Simulation summary

Q: What does GGA-PBE give for cubic zirconia (at 3 GPa)?
A: The calculated smallest direct gap is 3.821 eV.
In the lab, ZrO2 (monoclinic, P21/c) at ambient pressure shows a smallest direct gap of 5.3 eV (electron energy loss spectroscopy).

Q: What does PET-OMat-S (machine-learned potential) give for monoclinic PtPd2NiSi4 in Pm?
A: The volume is 14.4 Å³ per atom.